Calculated properties

crystal & symmetry & system & theory & remark & result & lab value \\
\hline
Ag$_{10}$SiGe & Imm2 & - & AM05 & doubtful: it includes the strain energy of another functional's geometry & formation energy from the elements 0.05 eV/atom & - \\
LaHTe2 & P21/m & - & DFT-PBEsol & without LO-TO splitting & ω$_{max}$(Γ) 1983 1/cm & - \\
MgS & P4$_{2}$/mnm & - & DSH & - & computed VBM–CBM gap 5.46 eV & - \\
Mo$_{2}$BP & P6$_{3}$/mmc & lattice fixed to that of Ta$_{2}$BP & DFT (LDA) & - & density of states N(E) averaged over approximately E$_{F}$ ± 0.2 eV 0.674 states/eV per atom & - \\
half-Heusler LuNiSb & - & - & DFT-r2SCAN & - & average volume per atom 20.1 Å^3/atom & volume = 20.04 Å³/atom (diffraction) \\
Cu$_{2}$Ga$_{2}$Ge & P$\bar{3}$m1 & lattice fixed to that of Rh$_{2}$Ga$_{2}$Ge & DFT-HSE06 & - & computed VBM–CBM gap 0.00 eV & - \\
Ti4AuAsN2 & P-6m2 & - & DFT-r2SCAN & - & electrical resistivity at 300 K 35.3 micro-ohm cm & - \\
EuAgSeF & P4/nmm & - & DFT-PBEsol & without LO-TO splitting & ω$_{max}$(Γ) 274 1/cm & - \\
CuInAl$_{3}$GaO$_{8}$ & R3m & (0001) biaxial strain, ε = -1% & DFT-HSE06 & without LO-TO splitting & ω$_{max}$(Γ) 799 1/cm & - \\
Ba$_{3}$SrGe$_{2}$Te$_{8}$ & Pm & - & PET-OMat-S (machine-learned potential) & - & formation energy from the elements -1.01 eV/atom & - \\
LaPdGaAl & R3m & - & TASK & - & density of states N(E) averaged over approximately E$_{F}$ ± 0.2 eV 0.515 states/eV per atom; avg. Fermi velocity v$_{F}$ 4.853 10⁵ m/s & - \\
Ti8Hg & I4/mmm & - & PET-MAD-S 1.6 (machine-learned potential) & - & formation energy from the elements -0.05 eV/atom & - \\
Ge$_{3}$Si$_{2}$ & I4$_{1}$/amd & - & HISS & - & computed VBM–CBM gap 1.17 eV & Si0.4Ge0.6 (alloy, amorphous): optical gap = 1.41 eV (film, hydrogenated alloy) \\
In4Ga3AlAs8 & P-4m2 & - & DFT-r2SCAN & - & formation energy from the elements -0.42 eV/atom & - \\
MoRu & P2$_{1}$/m & - & MS-PBEl & doubtful: it includes the strain energy of another functional's geometry & formation energy from the elements 0.16 eV/atom & - \\
BaSnN$_{2}$ & P4/nmm & - & MS1 & - & average volume per atom 18.0 Å^3/atom & - \\
Ag3Al & I4/mmm & - & PET-OMAD-S (machine-learned potential) & - & formation energy from the elements -0.09 eV/atom & - \\
RhPt$_{5}$ & C2/m & +3.6% axial strain in the [100] direction & DFT-HSE06 & - & lowest ω$_{opt}$(Γ) (< 0 if imaginary) 80.89 1/cm & - \\
Ta$_{2}$CoAl$_{3}$ & R$\bar{3}$m & at 7.5 gigapascals & DFT-PBEsol & doubtful & unscreened plasma frequency along c 3.846 eV & - \\
MnInSn & I4mm & - & DFT (LDA) & - & net spin moment 1.08 μ_B/atom & - \\
WRu$_{4}$Al$_{3}$ & Pmmm & - & SevenNet-0 (machine-learned potential) & - & bulk elastic modulus 244 GPa & - \\
TiTa$_{2}$W$_{5}$ & I4/mmm & - & HISS+SOC & - & density of states N(E) averaged over approximately E$_{F}$ ± 0.2 eV 0.737 states/eV per atom & - \\
CdZn2S3 & I-4m2 & +3% biaxial strain in the (001) plane, other dimensions held & DSH & - & computed minimum vertical band gap 3.024 eV & - \\
MgTiRu$_{2}$ & P4/mmm & lattice fixed to that of MgVRu$_{2}$ & DFT-r2SCAN & - & resistivity–mean free path product in the basal plane 7.264 10⁻¹⁶ Ω m²; out-of-plane (c-axis) ρλ product 6.267 10⁻¹⁶ Ω m² & - \\
YAlGe & P$\bar{6}$m2 & - & DFT-PBEsol & - & electrical resistivity at 300 K 31.8 micro-ohm cm & - \\
ZrMoGe$_{2}$Sb$_{2}$ & P4mm & - & PBEsol+DMFT & - & computed VBM–CBM gap 0.00 eV & - \\
TaNbRu & Fmmm & - & SevenNet-l3i5 (machine-learned potential) & - & bulk elastic modulus 178 GPa & - \\
MgNaAgSnS$_{4}$ & I$\bar{4}$ & +2.4% axial strain in the [001] direction & DFT-r2SCAN & - & strain energy 0.831 meV per atom; applied uniaxial stress (σ > 0 for tension) 0.471 GPa & - \\
AgAsO$_{3}$ & C2/m & - & optB88-vdW & - & average volume per atom 12.7 Å^3/atom & AgAsO3 (Pca21): volume = 13.57 Å³/atom (diffraction) \\
Ti2MoRu & P4/mmm & - & rev-vdW-DF2 & - & formation energy from the elements -0.42 eV/atom & - \\
TiWC$_{2}$ & R3m & - & DFT-HSE06 & - & formation energy from the elements -0.62 eV/atom & - \\
MgNb$_{2}$Ni$_{3}$ & P4/mmm & - & DFT-PBEsol & - & density of states N(E) averaged over approximately E$_{F}$ ± 0.2 eV 0.697 states/eV per atom & - \\